* InGa₂P₃ (R3): PBEsol volume per atom 22 Å³ per atom
* SnSi₃CGe₃ (Cm), -0.75% isotropic strain within the (010) plane: GFN1-xTB (tight binding) volume per atom 20 Å³ per atom
* ScZr₃Si₄ (Imm2), +1% isotropic strain within the (001) plane: MACE-MPA-0 (machine-learned potential) volume per atom 18 Å³ per atom
* CsRb (P4/mmm), -3.6% isotropic strain within the (001) plane: SCAN (remark: doubtful: it relaxed to a cell whose proportions differ from the given one's by over 8%) volume per atom 106 Å³ per atom
* HgAs₂O₆ (P-31m): PBE volume per atom 12 Å³ per atom [measured: volume = 11.28 Å³/atom (293 K, diffraction)]
* Ag (Fm-3m): PET-OMat-S (machine-learned potential) volume per atom 18 Å³ per atom [measured: volume = 17.06 Å³/atom (diffraction)]
* Nb₂WMo₂ (R-3m), -1% isotropic strain within the (0001) plane: PET-OMAD-S (machine-learned potential) volume per atom 16 Å³ per atom
* CeNiSn (P6₃/mmc): MACE-MPA-0 (machine-learned potential) volume per atom 22 Å³ per atom [measured: CeNiSn (Pnma): volume = 21.77 Å³/atom (diffraction)]
* hexagonal tantalum diboride, +0.75% isotropic strain within the (0001) plane: PBEsol volume per atom 9 Å³ per atom [measured: unstrained TaB2 (P6/mmm): volume = 8.90 Å³/atom (diffraction)]
* ThRu₂Ge₂ (I4/mmm): PET-OMat-S (machine-learned potential) volume per atom 18 Å³ per atom
* zinc-blende CdTe (F-43m), -4.5% uniaxial strain along [111]: Stillinger-Weber (force field) volume per atom 34 Å³ per atom [measured: unstrained CdTe (F-43m): volume = 34.01 Å³/atom (diffraction)]
* Al₅P₂As₂Sb (I-4m2): PBEsol volume per atom 23 Å³ per atom
* chromium sulfur bromide (Pmmn), collinear AFM, moments changing sign from one (010) plane to the next: rev-vdW-DF2 volume per atom 22 Å³ per atom
* body-centered cubic palladium: GFN1-xTB (tight binding) volume per atom 16 Å³ per atom [measured: Pd (Fm-3m): volume = 14.71 Å³/atom (diffraction)]
* La2YAl3O9 (Cmmm), +0.8% biaxial strain in the (001) plane: PBE volume per atom 11 Å³ per atom
* TaWSSe₃ (P3m1), -1% [11-20] uniaxial strain: PBE+D3(BJ) volume per atom 20 Å³ per atom
* Pt₆GeSi (P4/mmm), at 1.5 gigapascals: SevenNet-0 (machine-learned potential) volume per atom 15 Å³ per atom
* B1 yttrium mononitride, +1.6% isotropic strain within the (001) plane: r2SCAN volume per atom 15 Å³ per atom [measured: unstrained YN (Fm-3m): volume = 14.65 Å³/atom (diffraction)]
* CoSn (Pm-3m): r2SCAN volume per atom 15 Å³ per atom
* In₂Ga₂PAs₂Sb (Pmm2): PBEsol volume per atom 26 Å³ per atom
* A15 Cr3Pt (Pm-3n), started as P42/mmc: rVV10 volume per atom 13 Å³ per atom [measured: volume = 13.08 Å³/atom (diffraction)]
* ScInGa₂O₆ (P-3m1), -3% isotropic strain within the (10-10) plane: MACE-MPA-0+D3(BJ) (machine-learned potential) volume per atom 11 Å³ per atom
* LiMn₂Ge₃O₉ (P-1): PBE+U volume per atom 13 Å³ per atom
* chromium trisulfide (Ama2): PBE+D3(BJ) volume per atom 23 Å³ per atom